Calculated properties

## Zr2ZnN (space group Cmcm, orthorhombic)
the RPA on the bulk modulus (on r2SCAN's orbitals) results
bulk modulus by the RPA: 149 GPa

## Zn2SnGeP4 (space group I-4, tetragonal)
the RPA on the bulk modulus (on r2SCAN's orbitals) results
bulk modulus by the RPA: 81.1 GPa

## ZrCoP (space group Pnma, orthorhombic)
the RPA on the bulk modulus (on r2SCAN's orbitals) results
bulk modulus by the RPA: 209 GPa

## InAl2Sb3 (space group Cc)
the RPA on the bulk modulus (on r2SCAN's orbitals) results
bulk modulus by the RPA: 55.9 GPa

## Zr2Si (space group I4/mcm)
the RPA on the bulk modulus (on r2SCAN's orbitals) results
bulk modulus by the RPA: 134.3 GPa

## orthorhombic BaF2
the RPA on the bulk modulus (on r2SCAN's orbitals) results
bulk modulus by the RPA: 58.5 GPa
lab value: bulk modulus 51 GPa (powder, X-ray diffraction in helium)

## NbNi15Sb4 (space group C2/m, monoclinic)
the RPA on the bulk modulus (on r2SCAN's orbitals) results
bulk modulus by the RPA: 190 GPa

## Ca2Cu2Si (space group C2/c)
the RPA on the bulk modulus (on r2SCAN's orbitals) results
bulk modulus by the RPA: 61.2 GPa

## rock-salt HfC
the RPA on the bulk modulus (on r2SCAN's orbitals) results
bulk modulus by the RPA: 244 GPa
lab value: bulk modulus 242 GPa (room-temperature experiment of Brown et al. 1966)

## Ag2Al2Te3S (space group C2, monoclinic)
the RPA on the bulk modulus (on r2SCAN's orbitals) results
bulk modulus by the RPA: 50.5 GPa

## W3NiB3 (space group Cmcm, orthorhombic)
the RPA on the bulk modulus (on r2SCAN's orbitals) results
bulk modulus by the RPA: 345 GPa

## La2Ni3Sb4 (space group P-4m2, tetragonal)
the RPA on the bulk modulus (on r2SCAN's orbitals) results
bulk modulus by the RPA: 97 GPa

## Hf2ZrO (space group Cc)
the RPA on the bulk modulus (on r2SCAN's orbitals) results
bulk modulus by the RPA: 155 GPa

## Pd4Al3Ge (space group R3, rhombohedral)
the RPA on the bulk modulus (on r2SCAN's orbitals) results
bulk modulus by the RPA: 166 GPa

## Ra2NF (space group R-3m, rhombohedral)
the RPA on the bulk modulus (on r2SCAN's orbitals) results
bulk modulus by the RPA: 46.4 GPa

## Ti3MoN4 (space group Pm-3m)
the RPA on the bulk modulus (on r2SCAN's orbitals) results
bulk modulus by the RPA: 298 GPa

## LiGeBO4 (space group I-4, tetragonal)
the RPA on the bulk modulus (on r2SCAN's orbitals) results
bulk modulus by the RPA: 109 GPa

## Sc3Ni2Si3 (space group Cmcm)
the RPA on the bulk modulus (on r2SCAN's orbitals) results
bulk modulus by the RPA: 131 GPa

## chalcopyrite CuGaTe2 (space group I-42d)
the RPA on the bulk modulus (on r2SCAN's orbitals) results
bulk modulus by the RPA: 55 GPa
lab value: bulk modulus 44 GPa (chalcopyrite)

## In2TeS2 (space group I41md, tetragonal)
the RPA on the bulk modulus (on r2SCAN's orbitals) results
bulk modulus by the RPA: 19.9 GPa

## MgCoGe (space group P4/nmm)
the RPA on the bulk modulus (on r2SCAN's orbitals) results
bulk modulus by the RPA: 96 GPa

## ScZr2N3 (space group Immm, orthorhombic)
the RPA on the bulk modulus (on r2SCAN's orbitals) results
bulk modulus by the RPA: 249 GPa

## HfVSi (space group P4/nmm, tetragonal)
the RPA on the bulk modulus (on r2SCAN's orbitals) results
bulk modulus by the RPA: 168 GPa

## Cu3AlS4 (space group I-42m, tetragonal)
the RPA on the bulk modulus (on r2SCAN's orbitals) results
bulk modulus by the RPA: 82.2 GPa

## Th5AsS4 (space group Immm, orthorhombic)
the RPA on the bulk modulus (on r2SCAN's orbitals) results
bulk modulus by the RPA: 127 GPa

## zinc-blende AlAs (space group F-43m)
the RPA on the bulk modulus (on r2SCAN's orbitals) results
bulk modulus by the RPA: 75.7 GPa
lab value: bulk modulus 77 GPa (zincblende)

## ordered inverse spinel Zn2TiO4
the RPA on the bulk modulus (on r2SCAN's orbitals) results
bulk modulus by the RPA: 180 GPa
lab value: Zn2TiO4 (alloy, Fd-3m): bulk modulus 162 GPa (synchrotron XRD in a diamond-anvil cell)

## Y2ZnSi3 (space group Imm2, orthorhombic)
the RPA on the bulk modulus (on r2SCAN's orbitals) results
bulk modulus by the RPA: 92 GPa

## AuGa (space group Pnma, orthorhombic)
the RPA on the bulk modulus (on r2SCAN's orbitals) results
bulk modulus by the RPA: 106.6 GPa

## Dy2Al3Si2 (space group C2/m, monoclinic)
the RPA on the bulk modulus (on r2SCAN's orbitals) results
bulk modulus by the RPA: 91 GPa

## ScCdIn2 (space group P4/mmm, tetragonal)
the RPA on the bulk modulus (on r2SCAN's orbitals) results
bulk modulus by the RPA: 72.4 GPa

## Sc3GeS2 (space group Immm, orthorhombic)
the RPA on the bulk modulus (on r2SCAN's orbitals) results
bulk modulus by the RPA: 96.3 GPa